DFT results

SiO2 [Ima2] by HSE06@PBE → calculated direct band gap 7.692 eV; vs experimental value: SiO2 (P42/mnm): optical gap 8.75 eV (single crystal, 290 K, optical absorption threshold)
MgZn4O5 [I-4m2] by DFT-r2SCAN → cell parameter a 3.228 Å, lattice constant c 22.74 Å, crystallographic density D_x 5.127 g/cc, average nearest-neighbour interatomic distance 1.972 Å, smallest first-neighbour distance of zinc 1.976 Å, longest Zn bond length in the first coordination shell 1.981 Å
Mo [Im-3m] by DFT-PBE → average volume per atom 15.8 A^3/atom; vs experimental value: volume 15.58 Å³/atom (diffraction)
RuO2 [P42/mnm], -3.6% biaxial strain parallel to (001), zero out-of-plane strain by DFT-PBEsol → average nearest-neighbour interatomic distance 1.877 Å, smallest first-neighbour distance of ruthenium 1.877 Å, longest Ru bond length in the first coordination shell 1.936 Å
GaAl2B2As5 [Imm2], ε_[100] = -3%, uniaxial by DFT-PBEsol (remark: without LO-TO splitting) → top zone-centre optical mode 618 1/cm
4H-Ge [P63/mmc], sheared by +1.12% between the [1-100] and [0001] axes by PET-OMat-S (machine-learned potential) → lowest zone-centre optic mode frequency (negative when imaginary) 47.31 1/cm
MoZr2TiSi8 [Amm2], with the lattice vectors of HfZr2TiSi8 by DFT-r2SCAN → average nearest-neighbour interatomic distance 2.551 Å, avg. NN distance at the Mo site (10 neighbors) 2.708 Å
LaNbO4 [P-4m2], 4 GPa by DFT-r2SCAN → calculated E_gap 1.78 eV; vs experimental value: LaNbO4 (C2/c): optical gap 4.35 eV (from a fit that allows for excitons, at an unstated temperature, by diffuse reflectance, on a powder)
CuVOTe [P4/nmm], +0.5% biaxial strain in the (001) plane by DFT-PBEsol → magnetic moment per atom 0.52 μB/atom
Ni3Au2Cd3 [Pmmm] by SevenNet-l3i5 (machine-learned potential) → average volume per atom 16.3 A^3/atom
WMoN2 [P-3m1], ε_[1-100] = -4.5%, uniaxial by PET-OMat-S (machine-learned potential) → average volume per atom 9.9 A^3/atom
TiVSi4 [Amm2], +3.6% biaxial strain parallel to (001) by PET-MAD-S 1.6 (machine-learned potential) → average volume per atom 14.1 A^3/atom
CaAg4Sb2 [R-3m] by MACE-MPA-0 (machine-learned potential) → C44 11.16 GPa
CoPdSi2Ge2 [R-3m] by PET-OMat-S (machine-learned potential) → C44 45.63 GPa
BaSrZr2O6 [P4/mmm], +0.75% biaxial strain parallel to (001) by PET-OMAD-S+D3(BJ) (machine-learned potential) → average volume per atom 14.2 A^3/atom
SrCa2F6 [I4/mmm], +2% biaxial strain in the (001) plane by DFT-PBE (remark: without LO-TO splitting) → top zone-centre optical mode 378 1/cm
NiCo3Si8 [Cmmm] by DFT (LDA) → crystallographic density D_x 5.181 g/cc, average nearest-neighbour interatomic distance 2.277 Å, cell parameter a 7.484 Å, unit cell dimension b 10.57 Å, lattice constant c 3.730 Å, avg. NN distance at the Ni site (8 neighbors) 2.310 Å
La2RuAlO6 [R-3] by DFT-PBEsol → average volume per atom 11.5 A^3/atom
Janus PtSSe [P3m1], +2.4% biaxial strain in the (0001) plane by PBE+D3(BJ) → cell parameter a 3.766 Å, lattice constant c 4.555 Å, crystallographic density D_x 9.088 g/cc, average nearest-neighbour interatomic distance 2.472 Å, smallest first-neighbour distance of platinum 2.452 Å, longest Pt bond length in the first coordination shell 2.514 Å
Hf2Zr3C5 [R-3m], -1.5% uniaxial strain along [1-100] by PET-OMAD-S (machine-learned potential) → average volume per atom 12.4 A^3/atom
NbRu3Al2 [P-3m1] by PET-OMat-S (machine-learned potential) (remark: without LO-TO splitting) → top zone-centre optical mode 307 1/cm
HfTiW2Si4 [Pmm2] by rev-vdW-DF2 → DOS near E_F (about ±0.2 eV) 0.461 states/eV per atom
BaSr3Al2Nb2O12 [I4mm] by DFT-PBEsol → formation energy from the elements -3.03 eV per atom
MgCdZn4O6 [P2/m], +1.6% biaxial strain in the (001) plane, other dimensions held by mBJ → electron effective mass 0.30 m₀